First-principles data

| crystal | symmetry | case | theory | remark | calculated band gap [eV] | measured |
|---|---|---|---|---|---|---|
| ordered In0.5Al0.5P | #115 | at 1.5 GPa | DD-r2SCANH | - | 2.32 | In0.5Al0.5P (alloy, F-43m): smallest direct gap = 2.69 eV (film, 5 K) |
| AgGa2SbSe2 | #119 | same cell size and shape as AgGa2AsSe2 | HSE | - | 0.46 | - |
| In4AlPAs4 | Imm2 | - | r²SCAN | - | 0.60 | - |
| niobium indium carbide MAX phase | #194 | - | HSE | - | 0.00 | band gap = 0 eV (a metal, no gap) |
| Ru2CuPtO8 | Immm | -1.5% biaxial strain in the (100) plane | r2SCAN+SOC | - | 0.00 | - |
| AuZn | #221 | same cell size and shape as AuCu | HSE | - | 0.00 | unstrained AuZn (CsCl type, Pm-3m): band gap = 0 eV (a metal, no gap) |
| TiRhAs | #216 | -1% [111] uniaxial strain | GGA-PBEsol | - | 0.75 | - |
| BeZnS2 | #115 | +3% [001] uniaxial strain | DD-r2SCANH | - | 4.48 | - |
| tetragonal silicon(IV) sulfide | - | - | HSE | - | 4.16 | - |
| NaInSi | #129 | - | LDA | - | 0.00 | - |
| AuGaS2 | #84 | - | DD-RSH-CAM | - | 4.91 | - |
| CaCdO2 | #166 | - | B3PW91 | - | 3.60 | Cd0.5Ca0.5O (alloy, Fm-3m): optical gap = 2.83 eV |
| Ag3Cu | #194 | same cell size and shape as Pt3Cu | WC | - | 0.00 | - |
| ordered Ba0.5Sr0.5Au2 | #71 | - | HSE12s | - | 0.00 | - |
| cobalt disulphide | #58 | - | LDA | - | 0.00 | CoS2 (Pa-3): band gap = 0 eV (a metal, no gap) |
| Hf2MoSb | #123 | - | TPSS | - | 0.00 | - |
| PdSe2 | P21/c | - | TASK | - | 0.00 | PdSe2 (orthorhombic, Pbca): band gap = 0.4 eV (polycrystal, thermal gap, p-type) |
| Hf3NbCN3 | Amm2 | - | HISS+SOC | - | 0.00 | - |
| In2Al3As5 | I-4m2 | at 1 GPa | LDA | doubtful: the result may owe much to the strain of another method's geometry | 0.74 | - |
| ordered Mg0.75Zn0.25O | #6 | - | LMBJ | - | 4.56 | - |
| Zr3Pt3Ge2C | I-4m2 | - | HSE | - | 0.93 | - |
| Pt2AgZn | #123 | - | rMS-RPBEl | - | 0.00 | - |
| ordered In0.75Al0.25P0.5As0.5 | #38 | +1.5% [001] uniaxial strain | HSE | - | 1.22 | - |
| TaNbCSe2 | P3m1 | - | HSE06+D3(BJ) | - | 0.00 | - |
| α-germanium(II) selenide | #62 | - | HSE | - | 1.43 | band gap = 1.16 eV (orthorhombic) |
| Rh3ZnGa2 | #123 | - | HSE | - | 0.00 | - |
| TiWMoSi6 | #42 | - | HSE | - | 0.00 | - |
| Ca2Rh2Zn | Immm | - | HSE | - | 0.00 | - |
| Na2PbGeCl6 | #146 | - | evGW@r2SCAN | - | 6.44 | - |
| BaHfS3 | C2/m | - | r2SCAN+SOC | - | 0.72 | - |
| CaGe2Zn2 | #139 | same cell size and shape as CaCu2Zn2 | vdW-DF2 | - | 0.00 | - |
| ordered LaSn0.25Ge0.75 | #8 | -3% (010) biaxial strain, out-of-plane dimension fixed | HSE | - | 0.00 | - |